Calculated properties

Calculations on Na₂Fe₂OTe₂ [I4/mmm, no. 139] (keeping the Na₂Fe₂OSe₂ lattice) with GGA-PBEsol (remark: without LO-TO splitting) yield a highest-frequency Γ mode without LO–TO splitting of 408 cm^-1.
With MACE-MPA-0 (machine-learned potential), we obtain for Al₄NPAs₂ [Pm, no. 6] an E_form of -0.58 eV per atom.
Calculations on Ta₂GaSi (tantalum gallium silicide) [R3m, no. 160] with r²SCAN+rVV10 (remark: doubtful: it includes the strain energy of another functional's geometry) yield an E_form of 0.01 eV per atom.
Calculations on TlGaSSe [C2/m, no. 12] (-1.5% uniaxial strain parallel to [100]) with DD-r²SCANH yield a calculated Eg^dir of 1.518 eV.
With r²SCAN, we obtain for chalcopyrite CuGaSe2 [I-42d] a ρ of 5.542 g/cm³, a mean nearest-neighbour distance of 2.414 angstrom, a unit-cell parameter a of 5.608 angstrom, a length of lattice vector c of 11.10 angstrom and a mean bond length between the Ga site and its 4 nearest neighbours of 2.432 angstrom. In the lab, it shows a density of 5.56 g/cm³ (chalcopyrite) and a = 5.618, c = 11.01 Å (chalcopyrite, 298 K).
Calculations on ordered AlAs₀.₈₇₅Sb₀.₁₂₅ [P4̄m2, no. 115] with GGA-PBEsol (remark: doubtful) yield a mean high-frequency relative permittivity of 9.901, an average lattice thermal conductivity at room temperature of 39.43 W m-1 K-1, a lattice contribution to the thermal conductivity normal to the c axis at room temperature of 39.76 W m-1 K-1, a κph ∥ c at room temperature of 38.78 W m-1 K-1, a mean κ_lat of the monoisotopic crystal at room temperature of 39.68 W m-1 K-1 and a static refractive index n(0) averaged over directions of 3.147.
Calculations on Lu₂PdAg intermetallic [P4/mmm, no. 123] with r²SCAN (remark: without LO-TO splitting) yield a highest-frequency Γ mode without LO–TO splitting of 127 cm^-1.
Calculations on TiAl₂Si (titanium aluminum silicide) [I4/mmm, no. 139] with TM yield a DOS within ~0.2 eV of EF of 0.443 states/eV per atom, an average electron speed at the Fermi level of 3.869 10⁵ m/s, a directionally averaged bare plasma frequency of 3.747 eV, a Drude ħω_p (ab-plane component) of 3.684 eV, a Drude plasma energy ħω_p along the c axis of 3.871 eV and a ρ × λ (directional average) of 15.28 10⁻¹⁶ Ω m².
With WC, we obtain for NaErSe₂ (sodium erbium selenide) [R3̄m, no. 166] a total magnetic moment per atom of 0.74 Bohr magnetons per atom.
Calculations on tetragonal palladium monoxide with SCAN+rVV10 yield a V/N of 12.3 Å³/atom. In the lab, it shows a volume of 12.23 Å³/atom (diffraction).
Calculations on NaLiZnGeSe₄ [Pc, no. 7] with vdW-DF3-opt2 yield a V/N of 25.5 Å³/atom.
Calculations on ordered Hf₀.₇₅Zr₀.₂₅O₂ [P4̄3m, no. 215] with DD-r²SCANH yield a calculated Eg^dir of 6.588 eV.
Calculations on YScCS [P6̄m2, no. 187] with GGA-PBEsol yield an E_form of -1.35 eV per atom.
With r²SCAN, we obtain for Mg₂Zn₃Se₃S₂ [Cm, no. 8] a static dielectric constant κ of 8.1.
Calculations on HfZr4Cu [P4/mmm] with PET-MAD-S 1.6 (machine-learned potential) yield an arithmetic mean of the Voigt and Reuss shear moduli of 34.43 GPa, an E_Hill of 91.10 GPa, an elastic stiffness c11 of 134.2 GPa, an elastic stiffness c12 of 53.61 GPa, an elastic stiffness c13 of 73.40 GPa and an elastic stiffness c33 of 103.8 GPa.
With MACE-MPA-0 (machine-learned potential), we obtain for infinite-layer SrCuO₂ (+1.2% uniaxial strain parallel to [110]) a V/N of 13.7 Å³/atom.
With r²SCAN, we obtain for Sr₆SnO₈ (strontium tin oxide) [Fm3̄m, no. 225] a V/N of 17.4 Å³/atom.
Calculations on MnFePd [I4mm] with optB88-vdW (remark: not the ground state; doubtful: it includes the strain energy of another functional's geometry) yield an E_form of 0.11 eV per atom.
Calculations on In₂B₃As₃Sb₂ [Imm2, no. 44] (at 16 GPa) with mBEEF yield a DOS within ~0.2 eV of EF of 0.332 states/eV per atom.
Calculations on MgCd3O4 [Cmmm] with HSE (remark: doubtful: it includes the strain energy of another functional's geometry) yield an E_form of -1.44 eV per atom.
With GGA-PBEsol, we obtain for Ba₃VSe₅ (barium vanadium selenide) [I4/mcm, no. 140] an elastic stiffness c44 of 28.82 GPa, a maximum site-projected spin moment of 0.893 Bohr magnetons, a VRH Poisson's ratio of 0.268, an aggregate compressional wave velocity VP of 3.451 km s⁻¹, a transverse sound velocity vt of the polycrystalline aggregate of 1.942 km s⁻¹ and a ΘD (elastic) of 209.6 K.
Calculations on W₂IrRh intermetallic [Cmmm, no. 65] with rSCAN (remark: doubtful) yield an average electron speed at the Fermi level of 6.962 10⁵ m/s.
Calculations on Sc₂TiN₃ (scandium titanium nitride) [P3̄m1, no. 164] (keeping the Sc₂HfN₃ lattice) with GGA-PBEsol yield a ρ(300 K) of 34.5 μΩ·cm.
With optB88-vdW, we obtain for wurtzite carborundum ([112̄0]–[11̄00] shear strain: +1.2%) a calculated band gap Eg of 2.40 eV. Experiment gives unstrained SiC (2H, P63mc) a band gap of 3.2 eV.
Calculations on Ba₄As₂HBr [R3̄m, no. 166] with GGA-PBEsol yield a calculated Eg^dir of 1.191 eV.
With r²SCAN, we obtain for Mn3Ge [I4/mmm] (-1% biaxial strain in the (100) plane) (remark: not the ground state) a DOS within ~0.2 eV of EF of 0.615 states/eV per atom, an average electron speed at the Fermi level of 3.554 10⁵ m/s, a spin polarization P close to the Fermi level of -23.24 %, a maximum site-projected spin moment of 3.455 Bohr magnetons, an energy relative to the unstrained structure of 62.01 meV/atom and a mean in-plane stress σ∥ (positive = tensile) of -9.289 GPa. In experiments on unstrained Mn3Ge (D0_22, I4/mmm), the ordered moment is 1.9 μB (for Mn, 298 K, composition Mn3.4Ge, site II).
Calculations on epsilon1-tricopper germanide (under biaxial strain of +0.75% in the (001) plane) with r²SCAN+SOC yield a V/N of 12.5 Å³/atom.
With HSE, we obtain for InLaYAl intermetallic [F4̄3m, no. 216] a lowest Γ-point phonon frequency excluding acoustic modes (imaginary reported as negative) of 126.8 cm^-1.
Calculations on WNi₆In intermetallic [P4/mmm, no. 123] with LDA yield an E_form of -0.14 eV per atom.
With PET-MAD-S 1.6 (machine-learned potential), we obtain for Hg₂Zn₂Se₃Te [Cm, no. 8] (under biaxial strain of -2.4% in the (001) plane) an energy relative to the unstrained structure of 6.790 meV/atom and a mean in-plane stress σ∥ (positive = tensile) of -1.651 GPa.
With GGA-PBEsol, we obtain for K₃Na₆As₂P [Immm, no. 71] (under biaxial strain of +1.5% in the (010) plane) an energy relative to the unstrained structure of 1.349 meV/atom and a mean in-plane stress σ∥ (positive = tensile) of 0.587 GPa.
With GGA-PBEsol, we obtain for ilmenite NiTiO3 [R-3] (-1% uniaxial strain along [0001]) (remark: not the ground state; without LO-TO splitting) a highest-frequency Γ mode without LO–TO splitting of 660 cm^-1. When unstrained NiTiO3 (R-3) is measured, the highest zone-centre phonon is 705 cm⁻¹ (powder, Raman spectroscopy).